crystal; symmetry; case; lab value; method; remark; result
Al7P5As2; R3m, No. 160; neutral missing As atom (v_As) (site 1 of 2), supercell of 56 atoms; -; LAK; -; largest local spin magnetic moment μ_spin 0.085 μ_B
KHoS2(11-20) surface; R-3m, No. 166; t_film = 4.0 Å; -; SOGGA; not the ground state; largest local spin magnetic moment μ_spin 3.777 μ_B
FrTl2F7; Cmmm, No. 65; neutral interstitial H atom (H_i), supercell of 30 atoms; -; r2SCAN; doubtful; largest local spin magnetic moment μ_spin 0.794 μ_B
Fr2Na3Br5; C2/m; neutral O interstitial, 30-atom cell; -; LDA; doubtful: differences from other cells or methods may come from unequal k-meshes, smearings or other settings; largest local spin magnetic moment μ_spin 1.114 μ_B
PrSF; P4/nmm; -; -; r2SCAN+SOC; -; "largest local spin magnetic moment μ_spin 1.856 μ_B; maximum absolute m_orb over all atomic sites 0.429 μ_B"
Cs3CuF6; P-1, No. 2; -; -; AK13; -; largest local spin magnetic moment μ_spin 1.109 μ_B
Sr2FeNbO6(010) surface; P2_1/c, No. 14; t_film = 11.1 Å; -; HSE06; not the ground state; largest local spin magnetic moment μ_spin 4.103 μ_B
LiRaFeF6(11-20) surface; P312, No. 149; t_film = 5.3 Å; -; EV93; -; largest local spin magnetic moment μ_spin 4.153 μ_B
Fe5O8; C2/m; -; -; HSE12s; -; largest local spin magnetic moment μ_spin 4.289 μ_B
MnPt2O6; P-31m, No. 162; -; -; LDA+U; -; largest local spin magnetic moment μ_spin 3.220 μ_B
SrMnTeO6(11-20) surface; P312, No. 149; t_film = 7.6 Å; -; HSE06; -; largest local spin magnetic moment μ_spin 2.728 μ_B
Hf2CrN3(001) surface; Immm, No. 71; t_film = 4.6 Å; -; HSE06; -; largest local spin magnetic moment μ_spin 2.633 μ_B
RbScTl2I6; R3; Pb substituting for Tl (site 1 of 2), 1 in 6; -; MS0; -; largest local spin magnetic moment μ_spin 0.657 μ_B
elpasolite Rb2NaNiF6(110) surface; -; t_film = 5.9 Å; -; HSEsol; -; largest local spin magnetic moment μ_spin 0.876 μ_B
Cs2KNiF6; Fm-3m; (110) surface, 12.5 Å film; -; HSE06; -; largest local spin magnetic moment μ_spin 0.868 μ_B
V2O5; P-1, No. 2; Re incorporated on the vanadium sublattice (Re_V) (5-fold site), sublattice concentration 1/8; -; rVV10; doubtful: differences from other cells or methods may come from unequal k-meshes, smearings or other settings; largest local spin magnetic moment μ_spin 0.338 μ_B
UGeO4; I41/a; (001) surface, 8.2 Å film; -; PBEsol+SOC; -; "largest local spin magnetic moment μ_spin 1.744 μ_B; maximum absolute m_orb over all atomic sites 2.180 μ_B"
Cs2MoCl4Br2; I4/mmm; -; -; r2SCAN; -; largest local spin magnetic moment μ_spin 1.505 μ_B
SnS2; I4_1/amd, No. 141; Ge incorporated on the S sublattice (Ge_S), sublattice concentration 1/16; -; DD-RSH-CAM; -; largest local spin magnetic moment μ_spin 0.000 μ_B
Na2Li2NpO5; Cm; -; -; HLE17; -; largest local spin magnetic moment μ_spin 1.483 μ_B
Li2RuSnO6; Pnn2; (100) surface, 9.8 Å film; -; r2SCAN; -; largest local spin magnetic moment μ_spin 1.735 μ_B
Ba2FeTaO6; Fm-3m, No. 225; -; -; PBEsol; not the ground state; largest local spin magnetic moment μ_spin 3.924 μ_B
NiWO4; P2/c; -; ordered moment = 2.25 μB (single crystal, for Ni, single-crystal neutron diffraction); PBEsol; not the ground state; largest local spin magnetic moment μ_spin 1.499 μ_B
FeCl3; P1; -; FeCl3 (rhombohedral): ordered moment = 4.3 μB (for Fe, neutron diffraction); r2SCAN; -; largest local spin magnetic moment μ_spin 3.795 μ_B
LiLa2FeO6; R-3, No. 148; -; -; PBEsol+SOC; not the ground state; "largest local spin magnetic moment μ_spin 2.290 μ_B; maximum absolute m_orb over all atomic sites 0.001 μ_B"
CuMnBiSe3(010) surface; P2_1/m, No. 11; t_film = 7.9 Å; -; r2SCAN+rVV10; not the ground state; largest local spin magnetic moment μ_spin 4.444 μ_B
fluorite PuO2; -; -; -; LDA+U; -; largest local spin magnetic moment μ_spin 4.324 μ_B
Ga3AlP4; P3m1; neutral Ga-on-P antisite (site 3 of 8), 48-atom cell; -; LDA; -; largest local spin magnetic moment μ_spin 0.000 μ_B
KMo2O2Cl7; C2/c; -; -; PBEsol; -; largest local spin magnetic moment μ_spin 0.428 μ_B
CrSnO4; I-4m2, No. 119; -; -; HISS; -; largest local spin magnetic moment μ_spin 1.911 μ_B
Y3NiAlS7; P6_3, No. 173; -; -; SCAN+rVV10; -; largest local spin magnetic moment μ_spin 1.412 μ_B
Na2FeBr4; Cmmm; -; -; TASK; -; largest local spin magnetic moment μ_spin 3.693 μ_B